Calculated properties

Ru3Rh2Al5 (space group P2/m, no. 10); r²SCAN; near-Fermi-level density of states (DOS, window half-width ≈ 0.2 eV) 0.514 states/eV per atom
NiCuIn4 (space group P4/mmm, no. 123); HSE (remark: without LO-TO splitting); maximum zone-center phonon frequency (no LO-TO splitting) 187 cm⁻¹
SnGe3Si6 (space group I-4m2, no. 119); r²SCAN; lattice parameter a 3.969 Å; cell parameter along the c axis 28.12 Å; crystal density 3.786 g/cm³; mean distance to the closest neighbouring atom 2.411 Å
Ga2Al3N5 (space group Imm2, no. 44); DFT-LDA; theoretical band-gap energy 2.99 eV; vs experimental value: Al0.6Ga0.4N (alloy, wurtzite, P63mc): band gap 4.72 eV (film, 295 K, optical transmission)
PbZn4Se2Te3 (space group R3m, no. 160), using the CdZn4Se2Te3 cell parameters; PET-MAD-S 1.6+D3(BJ) (machine-learned potential); minimum optical phonon frequency ω_min at the Γ point (imaginary modes negative) -31.39 cm⁻¹
PtCu2Al (space group P4/mmm, no. 123); r²SCAN; θ_D from the mean sound velocity 340.9 K
Ta3Zr2CN4 (space group P3m1, no. 156); r²SCAN; crystal density 11.46 g/cm³; mean distance to the closest neighbouring atom 2.235 Å; lattice parameter a 3.024 Å; cell parameter along the c axis 14.51 Å; average of the 6 shortest interatomic distances from the Zr site 2.333 Å
AgAuCdSiS4 (space group I-4, no. 82); HSE; theoretical E_g (direct) 1.729 eV; directionally averaged hole effective mass (harmonic mean) 0.862 m₀